Calculated properties

With DFT (r2SCAN), we obtain for Mg-site Bi (Bi_{Mg}) (site 1 of 4) in ordered Mg0.875Zn0.125S [Cmmm, orthorhombic] (1-in-21 replacement) a unit-cell edge length a of 7.397 Å, a lattice constant b of 10.47 Å, a c lattice constant of 7.398 Å, an average bond length at the dopant site (6 nearest neighbors) of 2.724 Å and a volumetric strain based on volume per atom of 2.660 %.
With DFT (PBE), we obtain for a (0001) thin film of Pb (thickness of about 15 Å, with substitution of the outermost Pb by Sn) a DOS near E_F (about ±0.2 eV) of 0.676 states/eV per atom.
With PW91, we obtain for a (010)-oriented ordered In0.5Ga0.5N surface [Cm, monoclinic] (thickness t = 8.4 Å) (remark: doubtful: it includes the strain energy of another functional's geometry) a surface energy σ of 1.4 J m⁻².
Calculations on In-site Fe (Fe_{In}) in zinc-blende InSb [F-43m, cubic] (1-in-16 replacement) with DFT (PBEsol) (remark: doubtful) yield an energy of substitution of 1.7 eV.
When CuSbSe2 (Pnma) is measured, the optical gap is 1.04 eV (taken as an indirect gap, at an unstated temperature, by diffuse reflectance, on a powder). Calculations on the (010) surface plane of příbramite (CuSbSe2) [Pnma, orthorhombic] (thickness t = 10.1 Å) with DFT (PBE) yield a calculated energy gap of 0.5 eV.
Calculations on ordered Al0.25Ga0.75P [P-43m, cubic] with GFN1-xTB (tight binding) yield a highest zone-center phonon frequency of the computed cell of 361.9 cm-1 and a ΔE_mix vs. F-43m GaP and F-43m AlP of -34.49 meV/atom.
Calculations on a (11-20)-oriented ordered Cs0.5K0.5Br surface [P-3m1, trigonal] (thickness t = 9.4 Å) with DFT (PBEsol) yield a CBM depth below vacuum of 1.7 eV.
Calculations on Ge-site Bi (Bi_{Ge}) in GeMnO3 ilmenite (1-in-8 replacement) with SCAN yield a net spin magnetic moment per cell of 0.991 μB and a max. atomic spin moment m_s of 4.392 μB.